trigonal Te was studied in PET-OMAD-S (machine-learned potential), where its volume equals 32 Å³ per atom. As measured, it has a volume of 33.94 Å³/atom (diffraction). MgScS2I in I-4m2 (+1.5% biaxial strain in the (001) plane) was studied in DFT-PBEsol, where its volume equals 27 Å³ per atom. Within DFT-PBE, Ge is found to have a volume of 24 Å³ per atom. In the lab, it shows a volume of 22.64 Å³/atom (298 K, diffraction). Within DFT-PBE, Ge3Sn3C2 in No. 160 is found to have a volume of 21 Å³ per atom. Zn4P2S in No. 123 was studied in DFT-PBE, where its volume equals 18 Å³ per atom. Within DFT-PBE, Cu2SnS3 in Cc (-1% biaxial strain in the (001) plane) is found to have a volume of 20 Å³ per atom. Measurements on unstrained Cu2SnS3 (Cc) find a volume of 20.06 Å³/atom (293 K, diffraction). Within PET-OMat-S (machine-learned potential), tetrataenite (NiFe) (+2% equibiaxial strain in (001)) is found to have a volume of 11 Å³ per atom. In the lab, unstrained NiFe (P4/mmm) shows a volume of 11.49 Å³/atom (diffraction). Within DFT-PBE, BiLiI4 in No. 74 (-0.5% equibiaxial strain in (001)) is found to have a volume of 41 Å³ per atom. AgMo in No. 65 (-2.4% equibiaxial strain in (100)) was studied in DFT-PBE, where its volume equals 16 Å³ per atom. NbWCN in Pmma (-4.5% biaxial strain in the (001) plane) was studied in TPSS, where its volume equals 10 Å³ per atom. Within PET-OMat-S (machine-learned potential), C15 Cr2Nb in No. 227 (+2% equibiaxial strain in (111)) is found to have a volume of 14 Å³ per atom. Experiment gives unstrained Cr2Nb (Fd-3m) a volume of 14.13 Å³/atom (diffraction). Within DFT-PBEsol, PdCo5 in No. 164 (uniaxial strain ε = -0.8% along [1-100]) is found to have a volume of 11 Å³ per atom. Within PET-MAD-S 1.6 (machine-learned potential), Zn3CdS2Te2 in No. 38 (Imm2 configuration) is found to have a volume of 25 Å³ per atom. Within MACE-MPA-0 (machine-learned potential), Ag2PbO2 in No. 141 is found to have a volume of 18 Å³ per atom. When Ag2PbO2 (C2/c) is measured, the volume is 17.30 Å³/atom (diffraction). W2Ta3C5 in No. 166 (external pressure of 2 GPa) was studied in MACE-MPA-0 (machine-learned potential), where its volume equals 11 Å³ per atom. Within DFT-PBEsol, In2CuTe4 in No. 82 (+2% equibiaxial strain in (100)) is found to have a volume of 31 Å³ per atom. Al2In5P5Sb2 in No. 160 was studied in DFT-PBEsol, where its volume equals 26 Å³ per atom. Bi2Sb4SeTe8 in Cm (+4.5% biaxial strain in the (100) plane) was studied in PBE+D3(BJ), where its volume equals 33 Å³ per atom. Within rev-vdW-DF2, HfSSe in No. 156 (uniaxial strain ε = -4.5% along [0001]) is found to have a volume of 22 Å³ per atom. Within DFT-PBE, GdLiOS in No. 129 is found to have a volume of 16 Å³ per atom. Within MACE-MPA-0 (machine-learned potential), RuCo3Si4 in R3 (+1.5% biaxial strain in the (10-10) plane) is found to have a volume of 12 Å³ per atom. Within DFT (LDA), AlIn2N2As in No. 44 is found to have a volume of 17 Å³ per atom. Within MACE-MPA-0 (machine-learned potential), Ta3Nb3Ru2C4 in P-3m1 (-2% uniaxial strain along [1-100]) is found to have a volume of 13 Å³ per atom. Within r²SCAN+D3(BJ), Ga4Se3S in No. 156 is found to have a volume of 24 Å³ per atom.